Calculated properties

compound & symmetry & theory & net magnetic moment μ [μ_B/atom] & measured \\
\hline
InBa$_4$Ge$_3$ & Pmm2 & r²SCAN & 0.06 & - \\
manganese tungsten oxide & I$\bar{4}$m2 & r2SCAN+U & 0.00 & - \\
Rb2CoBeH6 & P-3m1 & r²SCAN & 0.10 & - \\
CoFeVGe & F$\bar{4}$3m & r²SCAN & 0.50 & CoFeVGe (alloy, Im-3m): saturation moment per atom 0.4481 μB (100 K, magnetization isotherm to 3 T) \\